Computed values

At the r2SCAN+rVV10 level, Sr₃Mn₂N₄ (C2) shows an E_form of -0.81 eV atom⁻¹.
According to r2SCAN, ScCu₂Si₂ (I4/mmm) has a modulus of rigidity of 74.8 GPa and a Young's modulus E of 189 GPa.
At the r2SCAN level, LiMnO₂ (P2₁/c) shows an E_form of -2.16 eV atom⁻¹. In experiments on LiMnO2 (Pmmn), the formation enthalpy is -839.4 kJ/mol (powder, 300 K).
At the r2SCAN level, NaScZrS₄ (P2₁/m) (element: S) shows an electric field gradient Vzz at the S site of -1.22 10²¹ V/m², a sulfur quadrupole asymmetry parameter of 0.80, a quadrupole coupling of ³³S of 2.04 MHz and a quadrupole resonance frequency of ³³S of 1.12 MHz.
According to r2SCAN+rVV10, DyAlO₃ (P6₃cm) has a modulus of rigidity of 94 GPa and a Young's modulus E of 243 GPa.
According to r2SCAN+U, Magnéli phase V5O9 (P-1) has a mass density of 4.69 g cm⁻³.
According to r2SCAN+U, Cs2FeAlO4 (F-43m) has a net magnetic moment μ of 0.00 μB/atom.
At the r2SCAN level, TiIrSi (Pnma) shows an E_form of -1.07 eV atom⁻¹.
According to r2SCAN+rVV10, BaRu₂P₂ (I4/mmm) has a net magnetic moment μ of 0.00 μB/atom.
At the r2SCAN level, LiPuO₃ (P6₃/mmc) shows a calculated min. direct gap of 0.96 eV.
According to r2SCAN, Mn₃AlH (P4mm) has a mass density of 5.76 g cm⁻³, an energy relative to the most stable decomposition products of -44 meV/atom, a cohesion energy of 3.32 eV atom⁻¹ and a DOS at EF of 0.35 per eV per atom.
At the HSE06 level, dolomite-type MgSn(BO₃)₂ shows a calculated bandgap of 5.90 eV.